Calculated properties

At the DFT-PBEsol level, a two-dimensional (2D) nanosheet of gallium selenide shows an E_vac − E_CBM of 3.75 eV. According to DFT-PBEsol, Pb2CdHg2Ni (R-3m) has an E_f of 0.11 eV per atom. According to DFT-PBE, Al5P2As3 (R3m) has a me* of 0.34 m₀. At the r2SCAN+rVV10 level, the (110) surface of Mg4Ag5Cd (P4/mmm) (4.8 Å film) shows a N(E) within ~0.2 eV of EF of 0.450 states/eV per atom. At the SevenNet-0 (machine-learned potential) level, collapsed tetragonal Ca122 shows a volume of 16.7 Å³/atom. At the DFT-PBEsol level, Al2Lu2GeSi(100) (Imm2) (5.9 Å film) (remark: doubtful: the cell's symmetry or starting geometry may have kept it from a lower structure) shows an avg. NN distance rNN of 2.626 Å, a height difference between the highest and lowest nuclei in the film of 4.772 Å and a shortest interatomic distance of 2.423 Å. At the revPBE level, RbSnBr3 (R-3m) shows a computed VBM–CBM gap of 0.67 eV. According to RPBE, C54 titanium digermanide(100) (Fddd) (5.1 Å film) has a workfunction of 4.52 eV. At the HSE03 level, Mg2Cl3Br(11-20) (P-6m2) (10.8 Å film) shows an E_vac − E_CBM of 3.33 eV. When undoped Si3N4 (amorphous) is measured, the band gap is 5.0 eV (approximate value). According to PBE+D3, neutral interstitial O in beta-silicon nitride (28-atom cell) has a computed largest spacing between adjacent energy levels near the Fermi level of 3.571 eV and a computed HOMO-LUMO gap of 3.571 eV. According to DFT-PBEsol, Hg3CdMgS5(100) (Imm2) (4.1 Å film) has an E_surf of 0.29 J/m2. At the DFT-PBEsol level, rutile hafnium oxide(100) (P42/mnm) (4.8 Å film) shows an avg. NN distance rNN of 1.952 Å, a height difference between the highest and lowest nuclei in the film of 4.248 Å and a shortest interatomic distance of 1.944 Å. According to SevenNet-0 (machine-learned potential), NiCoNbSi2(100) (I-4m2) (7.1 Å film) has an E_surf of 1.90 J/m2. According to AM05, the (010) surface of Fe2Co (Fmmm) (4.0 Å film) has a total magnetic moment per atom of 2.37 μB per atom. According to DFT-PBE, a vanadium atom occupying a Ti lattice site (site 2 of 2) in Ti3ZrO8 (C222) (1 in 9) has a total magnetic moment per cell of 1 μB and a maximum atom-resolved spin moment of 0.708 μB. According to revPBE+D3, ZnMgSe2(11-20) (P3m1) (6.2 Å film) has an E_vac − E_VBM of 5.85 eV. At the DFT-PBEsol level, PbSiGe2(11-20) (R3m) (6.3 Å film) shows an avg. NN distance rNN of 2.528 Å, a height difference between the highest and lowest nuclei in the film of 5.100 Å and a shortest interatomic distance of 2.425 Å. Experimentally, MoS2 (R3m) has a volume of 17.68 Å³/atom (diffraction). According to GFN1-xTB (tight binding), 3R-molybdenum disulfide (remark: doubtful: it relaxed to a cell whose proportions differ from the given one's by over 8%) has a volume of 17.8 Å³/atom. According to RPBE, a sheet of W2Te3S (remark: doubtful) has an E_vac − E_CBM of 4.48 eV. At the PBE+D3(BJ) level, a Mo atom occupying a W lattice site in WNbSSe3 (P3m1) (1 in 4) (remark: doubtful) shows a N(E) within ~0.4 eV of EF of 0.413 states/eV per atom. At the MACE-MPA-0 (machine-learned potential) level, orthorhombic zinc germanium nitride(010) (16.0 Å film) shows an E_surf of 1.58 J/m2. According to DFT (LDA), a P atom occupying a S lattice site (next to 1 Hg and 3 Mg) in HgMgS2 (R3m) (1 in 14) (remark: doubtful: it includes the strain energy of another functional's geometry) has a substitution energy of 3.15 eV. At the rev-vdW-DF2 level, a Hg atom occupying an Ag lattice site (9-fold site) in In6Ag4Rb (P-6m2) (12.5% Hg) shows a N(E) within ~0.4 eV of EF of 0.358 states/eV per atom. At the DFT-PBEsol level, Ge2Si9C (P3m1) (remark: doubtful: the average over energy may be far from the value at the Fermi level itself, and can even change the other way) shows a N(E) within ~0.4 eV of EF of 0.088 states/eV per atom.